Calculated properties

Formula	Space group	System	Theory	Mean atomic volume [Å³ per atom]	measured
orthorhombic zinc tin nitride	No. 33	-	CHGNet 0.3.0 (machine-learned potential)	13.9	-
ilmenite-type calcium tin oxide	-	-	rigid-ion Morse (force field)	13.4	volume = 13.29 Å³/atom (diffraction)
rhombohedral InScO3	No. 155	-	r2SCAN	12.3	-
Pb2TiSnO6	I4mm	+0.8% biaxial strain in the (001) plane	MACE-MPA-0 (machine-learned potential)	13.6	-
tetragonal Ga2InP2As	No. 119	-	PBE	23.6	-
Co2Ru3Si10	I4/mmm	-	r2SCAN+rVV10	13.8	-
tetragonal GaAgSeTe	No. 123	-	PBE	23.2	-
tausonite (strontium titanium oxide)	-	external pressure of 3 GPa	PBE	12.0	SrTiO3 (Pm-3m) at ambient pressure: volume = 11.91 Å³/atom (diffraction)
hexagonal Ru3ThSi2	No. 191	-	r2SCAN	16.4	-
calcite-type zinc(II) carbonate	-	-	PBEsol	9.3	volume = 9.39 Å³/atom (diffraction)
orthorhombic Ti3CaSr2O9	No. 65	+2% [010] uniaxial strain	LDA	11.5	-
tetragonal SnTiBa2O6	No. 123	-0.75% (001) biaxial strain	PBEsol	13.1	-